Simulation summary

Cd$_{3}$Sn$_{2}$Se$_{3}$TeS in Cm by GGA-PBEsol → atomic volume 29.2 Å3/atom
Ti$_{6}$In$_{2}$O in Fm-3m by GGA-PBEsol → atomic volume 15.6 Å3/atom
HfAlGe in Cmcm by r²SCAN → atomic volume 17.7 Å3/atom
MgCuGaTe3 in Cm by N12 → atomic volume 29.0 Å3/atom
TiTa$_{3}$C$_{2}$ in C2/m by rev-vdW-DF2 → atomic volume 13.5 Å3/atom
tantalum(IV) telluride in R-3m by optB88-vdW → atomic volume 29.0 Å3/atom; vs lab value: TaTe2 (C2/m): volume 26.32 Å³/atom (diffraction)
Nb$_{2}$MoTe$_{6}$ in C2/m, -1% (100) biaxial strain by rev-vdW-DF2 → atomic volume 26.1 Å3/atom
rhombohedral Ba$_{2}$BiTaO$_{6}$, pressurized to 9 GPa by r²SCAN → atomic volume 14.9 Å3/atom